Computed values

## S6Sc5 in No. 12, substitutional Y impurity at the Sc site (site 3 of 3), substitution level 1/15
GAM results
density of states within about 0.4 eV of the Fermi level: 0.447 states/eV per atom

## Pu2O3 in P-3m1
vdW-DF2 results
largest spin moment on one atom: 4.942 μB
observed: ordered moment 0.6 μB (powder, for Pu, neutron diffraction below the Neel temperature of 19 K)

## AgAl7 in No. 225, substitutional Cd impurity at the Ag site, substitution level 1/4
rVV10 results
remark: doubtful
density of states within about 0.4 eV of the Fermi level: 0.367 states/eV per atom

## Ba2O3Zn in No. 15, substitutional Sb impurity at the Zn site, substitution level 1/4
r2SCAN results
remark: doubtful: the cells may be in different spin or electronic states, so their differences needn't come from the stated change
mean distance from the doped site to its 4 nearest neighbours: 2.135 Å
change in volume per atom: 3.599 %

## Fe3MnNi3Pt in No. 99, (110) face, 3.7-Å-thick slab
r2SCAN results
density of states within about 0.2 eV of the Fermi level: 0.748 states/eV per atom
largest spin moment on one atom: 4.165 μB

## Al5Co2Ni in No. 107, (100) face, 5.9-Å-thick slab
r2SCAN results
mean distance to the nearest neighbour: 2.424 Å
distance between the film's outermost nuclei: 4.663 Å
shortest distance between two atoms: 2.342 Å

## Ga8S3SeTe4 in No. 6, substitutional P impurity at the Te site (site 4 of 4), substitution level 1/8
HSE06+D3(BJ) results
calculated widest gap near the Fermi level: 1.188 eV
calculated gap between filled and empty levels: 0.000 eV

## ε-Au3In
r2SCAN results
volume: 18 Å³ per atom
observed: volume 17.98 Å³/atom (diffraction)